{"compound": "AlBPN", "space_group": "R3m", "method": "HSE06", "calculated band-gap energy [eV]": 1.56}
{"compound": "AcSb", "space_group": "Fm-3m", "method": "r2SCAN+rVV10", "formation energy from the elements [eV per atom]": -1.50}
{"compound": "orthorhombic NbTi2FeO8", "space_group": "Amm2", "method": "r2SCAN+U, with PBEsol+U's ε∞", "highest zone-centre vibrational frequency including the LO shift [cm⁻¹]": 828, "zero-frequency birefringence": 5.57}
{"compound": "orthorhombic CoGe2 (cobalt digermanide)", "space_group": "Cmce", "system": "(111)-oriented surface, non-spin-polarized", "method": "r2SCAN", "surface energy per unit area [J/m²]": 1.19}
{"compound": "triclinic Zr2Hf2AgLaSr2O12", "space_group": "P1", "method": "r2SCAN", "formation energy from the elements [eV per atom]": -3.41}
{"compound": "pyrite-type tin(IV) oxide", "space_group": "Pa-3", "system": "(111)-oriented surface", "method": "r2SCAN", "VBM depth below vacuum [eV]": 8.02, "experimental value": "SnO2 (rutile, P42/mnm): ionisation energy 8.5 eV"}
{"compound": "AgGa3As2S2", "space_group": "Pmc21", "system": "bands: hse06, direction: fastest, kelvin: 300, field: 100, length: 50", "method": "ensemble Monte Carlo (on r2SCAN's valleys corrected by HSE06)", "electron peak velocity v_peak [10⁷ cm/s]": 1.93, "electric field to reach 90% of the maximum electron drift velocity [kV/cm]": 12, "field E_p at the maximum of the electron velocity-field characteristic [kV/cm]": 17, "drop in electron drift velocity from its peak to its value at twice the peak field [%]": 28, "electron drift velocity v_d at E = 100 kV/cm [10⁷ cm/s]": 0.99, "average energy per electron in an electric field of 100 kV/cm [eV]": 0.723}
{"compound": "orthorhombic AlZnNi3Ge5", "space_group": "Immm", "method": "r2SCAN", "net magnetization [Bohr magnetons per atom]": 0.00}
{"compound": "rhombohedral Si4BC4P", "space_group": "R3m", "method": "r2SCAN+rVV10", "volume [A^3/atom]": 10.7}
{"compound": "monoclinic PdCu3Pb2O7", "space_group": "P2/m", "method": "r2SCAN", "formation energy from the elements [eV per atom]": -0.81}
{"compound": "BaLa2O2", "space_group": "I4/mmm", "method": "r2SCAN", "calculated band-gap energy [eV]": 0.00}
{"compound": "tetragonal WAu4O5", "space_group": "I-4", "system": "temperature: 600, bands: hse06, carriers: holes, doping: 19", "method": "strained cells' levels (r2SCAN, without spin-orbit coupling)", "hole deformation potential Ξ_h [eV]": 1.3}